Calculated properties

When wurtzite ZnS (space group P63mc) is calculated with WC, the cell volume per atom is 19.2 A^3/atom. As measured, it has a volume of 19.81 Å³/atom (diffraction). We ran rVV10 on Al<sub>2</sub>Sn<sub>3</sub>SiO<sub>11</sub> (space group P1) (remark: doubtful: the cell and its end members may not have kept one structure) and found that its mixing energy relative to Al<sub>2</sub>Si<sub>4</sub>O<sub>11</sub> and Al<sub>2</sub>Sn<sub>4</sub>O<sub>11</sub> in the P-1 structure is 181.9 meV/atom. We ran PET-MAD-S 1.6 (machine-learned potential) on Ag2LuGaSe2Te2 (space group C2) (remark: without LO-TO splitting) and found that its maximum zone-center phonon frequency (no LO-TO splitting) is 216 cm-1. When Zr<sub>2</sub>MoAu (space group Fm-3m) (fixed Ti<sub>2</sub>MoAu cell) is calculated with r2SCAN+SOC, the computed band gap is 0.00 eV. When TiNi<sub>4</sub>Au (space group F-43m) is calculated with PET-OMat-S (machine-learned potential), the shear modulus (VRH average) is 90.70 GPa, the polycrystalline Young's modulus (Hill) is 233.9 GPa, the stiffness matrix element C11 is 286.6 GPa, the stiffness matrix element C12 is 134.4 GPa, the stiffness matrix element C44 is 102.0 GPa and the ν<sub>H</sub> is 0.289. We ran WC on GaAl2P3 (space group P3m1) (-2.4% uniaxial strain along [0001], other dimensions held) and found that its computed band gap is 1.26 eV. We ran r2SCAN+rVV10 on Ti5Cu (space group Cmmm) and found that its formation enthalpy is 0.04 eV per atom. When Nb<sub>5</sub>Cu (space group Cmmm) is calculated with PET-OMat-S (machine-learned potential), the formation enthalpy is 0.06 eV per atom.